First-principles data

| formula | space group | case | theory | remark | result | experiment |
|---|---|---|---|---|---|---|
| La4MnOSe6 | P63mc | - | HSE | - | computed widest band gap in the vicinity of the Fermi level 2.587 eV; computed ε(lowest unoccupied) − ε(highest occupied) 2.587 eV; highest spin moment of any atom 4.452 μB | - |
| GaB4P4Sb | I-4 | - | N12 | - | computed widest band gap in the vicinity of the Fermi level 1.111 eV; computed ε(lowest unoccupied) − ε(highest occupied) 1.111 eV | - |
| Zn6S5Se | Cm | neutral H interstitial, 36-atom cell | GGA-PBEsol | doubtful: the moment doesn't fit the electron count, so bands are partly filled on this k-mesh | computed widest band gap in the vicinity of the Fermi level 1.144 eV; computed ε(lowest unoccupied) − ε(highest occupied) 0.000 eV | - |
| HfSnO4 | Pmmm | - | DD-RSH-CAM | - | computed widest band gap in the vicinity of the Fermi level 5.144 eV; computed ε(lowest unoccupied) − ε(highest occupied) 5.144 eV | - |
| tavorite LiFeSO4F | P-1 | Te substituting for S, 1 in 4 | GGA-PBEsol | - | computed widest band gap in the vicinity of the Fermi level 0.917 eV; computed ε(lowest unoccupied) − ε(highest occupied) 0.000 eV | - |
| cesium strontium fluoride | R-3c | neutral V_{F} center, 30 atoms/cell | r2SCAN+D3(BJ) | - | computed widest band gap in the vicinity of the Fermi level 5.225 eV; computed ε(lowest unoccupied) − ε(highest occupied) 0.594 eV | - |
| 3R beta-CuCNS | - | Se_{Cu} center, 1 out of 16 | HSE | - | computed widest band gap in the vicinity of the Fermi level 3.456 eV; computed ε(lowest unoccupied) − ε(highest occupied) 0.000 eV; total spin magnetic moment of the cell 1 μB; highest spin moment of any atom 0.165 μB | undoped CuCNS (beta, hexagonal (rhombohedral), R3m): band gap 3.6 eV (powder, UV-visible absorption) |
| TlSbP2S6 | P21 | Cd_{Tl} center, 1 out of 4 | HSEsol | - | computed widest band gap in the vicinity of the Fermi level 1.372 eV; computed ε(lowest unoccupied) − ε(highest occupied) 1.372 eV; total spin magnetic moment of the cell 1 μB; highest spin moment of any atom 0.333 μB | undoped TlSbP2S6 (P21): band gap 2.34 eV (powder, diffuse reflectance) |
| AgZn2AlO4 | I-42m | - | r2SCAN+D3(BJ)-ATM | - | computed widest band gap in the vicinity of the Fermi level 0.777 eV; computed ε(lowest unoccupied) − ε(highest occupied) 0.777 eV | - |
| 4H-silicon carbide | P63mc | Ti_{Si} center (site 1 of 2), 25% Ti substitution | HSE | - | computed widest band gap in the vicinity of the Fermi level 1.813 eV; computed ε(lowest unoccupied) − ε(highest occupied) 1.813 eV | undoped SiC (4H, P63mc): band gap 3.23 eV (indirect) |
| tetragonal zircon BVO | I41/amd | Al_{V} center, 1 out of 6 | LC-ωPBE | - | computed widest band gap in the vicinity of the Fermi level 4.181 eV; computed ε(lowest unoccupied) − ε(highest occupied) 0.000 eV | - |
| Cu3AsS4 | Pmn21 | Ni substituting for Cu (site 1 of 2), 1 in 12 | HSE | - | computed widest band gap in the vicinity of the Fermi level 0.783 eV; computed ε(lowest unoccupied) − ε(highest occupied) 0.000 eV | undoped Cu3AsS4 (Pmn21): band gap 1.24 eV |
| Ca4IrO6 | R-3c | Fe_{Ir} center, 1 out of 4 | r2SCAN+rVV10 | - | computed widest band gap in the vicinity of the Fermi level 0.941 eV; computed ε(lowest unoccupied) − ε(highest occupied) 0.000 eV | - |
| Zn2In2S5 | R3m | - | r2SCAN+D4 | - | computed widest band gap in the vicinity of the Fermi level 0.365 eV; computed ε(lowest unoccupied) − ε(highest occupied) 0.365 eV | band gap 2.5 eV (IIIa, 300 K, direct, E perpendicular to c, reflection) |
| Zn3Ta2O8 | C2/c | Br substituting for O (site 3 of 4), 1 in 16 | TM | - | computed widest band gap in the vicinity of the Fermi level 3.307 eV; computed ε(lowest unoccupied) − ε(highest occupied) 0.000 eV | undoped Zn3Ta2O8 (C2/c): band gap 4.5 eV (powder, UV-Vis diffuse reflectance) |
| RuAsTe | P-1 | Si_{As} center, 1 out of 12 | optB88-vdW | - | computed widest band gap in the vicinity of the Fermi level 0.823 eV; computed ε(lowest unoccupied) − ε(highest occupied) 0.000 eV | - |
| scheelite-type scandium vanadate | I41/a | Ni_{V} center, 1 out of 4 | HSE | doubtful | computed widest band gap in the vicinity of the Fermi level 1.232 eV | undoped ScVO4 (I41/amd): optical gap 3.49 eV (77 K, lowest band of the luminescence excitation spectrum) |
| double perovskite Ba2YSbO6 | Fm-3m | La_{Y} center, 1 out of 4 | HSE | - | computed widest band gap in the vicinity of the Fermi level 5.740 eV; computed ε(lowest unoccupied) − ε(highest occupied) 5.740 eV | - |
| TiRuO3 | P21/m | Sn substituting for Ti, 1 in 8 | HSE | - | computed widest band gap in the vicinity of the Fermi level 2.086 eV; computed ε(lowest unoccupied) − ε(highest occupied) 2.086 eV | - |
| MgHgZnSe3 | P3m1 | - | HISS | - | computed widest band gap in the vicinity of the Fermi level 1.575 eV; computed ε(lowest unoccupied) − ε(highest occupied) 1.575 eV | - |
| Sc2TiVO6 | R3 | neutral Va_{Sc} center (site 2 of 2), 40 atoms/cell | LDA | not the ground state; doubtful | computed widest band gap in the vicinity of the Fermi level 0.295 eV | - |
| Cd2SnSi2O8 | C2/m | S_{O} center (site 2 of 4), 1 out of 16 | r²SCAN | - | computed widest band gap in the vicinity of the Fermi level 1.595 eV; computed ε(lowest unoccupied) − ε(highest occupied) 1.595 eV | - |
| rock-salt magnesium selenide | - | Te_{Mg} center, 1 out of 27 | LC-ωPBE | - | computed widest band gap in the vicinity of the Fermi level 6.098 eV; computed ε(lowest unoccupied) − ε(highest occupied) 6.098 eV | undoped MgSe (zinc blende, F-43m): band gap 4.05 eV (300 K) |
| hexagonal delafossite YCuO2 | - | - | sX-LDA | - | computed widest band gap in the vicinity of the Fermi level 4.067 eV; computed ε(lowest unoccupied) − ε(highest occupied) 4.067 eV | YCuO2 (phase not stated): optical gap 3.5 eV |
| Cs2Mn3Se4 | Ibam | - | LDA | not the ground state | computed widest band gap in the vicinity of the Fermi level 0.523 eV; computed ε(lowest unoccupied) − ε(highest occupied) 0.523 eV | - |
| K2Sn2S5 | C2/c | neutral V_{S} center (site 3 of 3), 36 atoms/cell | HSE | - | computed widest band gap in the vicinity of the Fermi level 2.090 eV; computed ε(lowest unoccupied) − ε(highest occupied) 2.090 eV | undoped K2Sn2S5 (monoclinic, C2/c): band gap 2.36 eV |
| Ba2PbB6O12 | R-3 | La substituting for Ba, 1 in 4 | optB88-vdW | - | computed widest band gap in the vicinity of the Fermi level 3.449 eV; computed ε(lowest unoccupied) − ε(highest occupied) 0.000 eV | - |
| cubic lanthana | - | Nb_{La} center (site 1 of 2), 1 out of 16 | GGA-PBEsol | doubtful: the cell isn't fully relaxed | computed widest band gap in the vicinity of the Fermi level 3.137 eV; computed ε(lowest unoccupied) − ε(highest occupied) 0.000 eV | La2O3 (C-form, Ia-3): optical gap 5.6 eV (film, onset of strong absorption, UV absorption edge) |
| NaAg2BiBr6 | R3 | - | HSE | - | computed widest band gap in the vicinity of the Fermi level 3.467 eV; computed ε(lowest unoccupied) − ε(highest occupied) 3.467 eV | - |
| Na5H4F | R-3m | neutral Na vacancy (site 3 of 3), 30-atom cell | HSE | - | computed widest band gap in the vicinity of the Fermi level 4.283 eV; computed ε(lowest unoccupied) − ε(highest occupied) 0.000 eV; total spin magnetic moment of the cell 1 μB; highest spin moment of any atom 0.166 μB | - |
| calcium pyroniobate | C2/m | - | DD-r2SCANH | - | computed widest band gap in the vicinity of the Fermi level 7.248 eV; computed ε(lowest unoccupied) − ε(highest occupied) 7.248 eV | Ca2Nb2O7 (phase not stated): band gap 4.3 eV (powder) |
| ferroelectric LN | - | Pd_{Li} center, 1 out of 14 | HSE | doubtful | computed widest band gap in the vicinity of the Fermi level 2.116 eV | undoped LiNbO3 (trigonal, R3c): band gap 4.0 eV |